bulk Janus 3R-MoSSe, 2D sheet, 4 monolayers by PBE+D3(BJ) (remark: doubtful) → work function 5.75 eV
BiSbS2Te (P2/m) by PBE+D3(BJ) → density 6.395 g/cm³, mean distance to the nearest neighbour 2.782 Å, lattice constant a 7.074 Å, lattice constant b 4.075 Å, lattice constant c 9.705 Å, β of the conventional cell 104.1 °
ordered Ga1.5Al0.5O3 (R3) by GGA-PBEsol → calculated widest gap near the Fermi level 3.295 eV, calculated gap between filled and empty levels 3.295 eV; vs measured: Ga1.5Al0.5O3 (alloy, monoclinic beta, C2/m): band gap = 5.15 eV (film, XPS energy loss onset)
perovskite YTiO3 by GGA-PBEsol → magnetic moment 0.20 μB per atom; vs measured: saturation moment per atom = 0.168 μB (orthorhombic GdFeO3-type perovskite, single crystal, 5 K, SQUID magnetometry)
W (Im-3m), (111) surface, 6.4 Å film by r²SCAN → density of states within about 0.2 eV of the Fermi level 0.833 states/eV per atom
fluorite-type CoSi2 (Fm-3m), (111) surface, 15.3 Å film by GGA-PBE (remark: doubtful: it includes the strain energy of another functional's geometry) → surface energy 1.45 J/m²
LaFeSi (100) (P4/nmm), 4.0 Å thick film by GGA-PBE (remark: doubtful) → work function 2.66 eV; vs measured: LaFeSi (P4/nmm): work function = 3.2 eV (powder)
Gd4Lu3ScO12 (P-1) by HSE (remark: doubtful: it includes the strain energy of another functional's geometry) → energy of mixing from GdScO3 and GdLuO3 in the Pnma structure 5.457 meV/atom
ordered In0.25Ga0.75Se0.5S0.5 (P3m1), neutral point defect In_Ga (next to 1 In and 3 S), 32-atom host supercell by HSE06@PBE → calculated widest gap near the Fermi level 1.600 eV, calculated gap between filled and empty levels 1.600 eV
phenacite-type trigermanium tetranitride (0001), 4.6 Å thick film by DFT-LDA → electron affinity 5.79 eV
NbWCN (Cm) by DFT-LDA → volume 10.3 Å³ per atom
LaBN2 (P-1), neutral point defect B_i, 24-atom host supercell by GGA-PBEsol → calculated widest gap near the Fermi level 0.557 eV, calculated gap between filled and empty levels 0.000 eV
ordered Zr0.5Ti0.5N (R-3m), point defect Hf_Zr, 1 out of 7 by GGA-PBEsol → density of states within about 0.4 eV of the Fermi level 0.392 states/eV per atom
alpha-cristobalite silicon(IV) oxide (001) (P4_12_12), 8.8 Å thick film by Vashishta (force field) → surface energy 0.32 J/m²; vs measured: SiO2 (amorphous): mean surface energy = 0.26 J/m² (296 K, total surface energy (enthalpy), heat of solution)
AlPb5S2Se2Te2 (Cm), dopants close together by GGA-PBE (remark: doubtful: it includes the strain energy of another functional's geometry) → interaction energy of the pair (negative for attraction) -0.058 eV
Pb3Ge8Si3 (Cm) by PET-OMat-S (machine-learned potential) → volume 26.3 Å³ per atom
YScTaNbO8 (P2) by HSE → calculated band gap 5.31 eV
NbOI2 (C2) by DFT-LDA → calculated smallest direct gap 0.649 eV
Ac (Fm-3m), (110) surface, 9.8 Å film by DFT-LDA → work function 2.94 eV
TiPtSeS2Te, 2D sheet by GGA-PBEsol → mean distance to the nearest neighbour 2.417 Å, height between the outermost atoms 3.161 Å, lattice constant a 3.531 Å, lattice constant b 5.972 Å, mean distance from Se to its 3 nearest neighbours 2.543 Å, mean distance from S to its 3 nearest neighbours 2.387 Å
rock-salt NbC (Fm-3m), neutral N interstitial, 54-atom cell, C-rich by r²SCAN+rVV10 (remark: doubtful: it includes the strain energy of another functional's geometry) → formation energy 3.54 eV
ordered In0.5Ga0.25Al0.25P (11-20) (P3m1), 8.1 Å thick film by HSE06@PBE → calculated band gap 2.44 eV; vs measured: bulk In0.5Ga0.25Al0.25P (alloy, F-43m): band gap = 2.25 eV (disordered alloy, at direct-indirect crossover composition)
WSiC2 (P3m1) by r²SCAN+D3(BJ)-ATM → density of states within about 0.4 eV of the Fermi level 0.354 states/eV per atom
GaAlNP (11-20) (P3m1), 5.2 Å thick film by WC (remark: doubtful: it includes the strain energy of another functional's geometry) → surface energy 0.78 J/m²